First-principles data

Within r²SCAN, the (20-21) surface of Hf2SnP (P63/mmc) is found to have a surface energy of 1.3 J/m2.

Within r²SCAN+rVV10, MgPd3As (Pnma, No. 62) is found to have a formation energy from the elements of -0.4 eV atom⁻¹.

Within r²SCAN, Ta4GaC3 (P6_3/mmc, No. 194) is found to have a Fermi velocity (RMS average) of 5.17 10⁵ m/s, an ω_p,a of 4.20 eV, a plasma energy along the b direction of 4.20 eV and an ω_p (E ∥ c) of 3.69 eV.

perovskite YTiO3 (Pnma) was studied in r²SCAN+U, where its bulk modulus K equals 188 GPa. In the lab, it shows a bulk modulus of 163 GPa (orthorhombic perovskite (GdFeO3 type), 295 K, synchrotron powder XRD in diamond-anvil cell).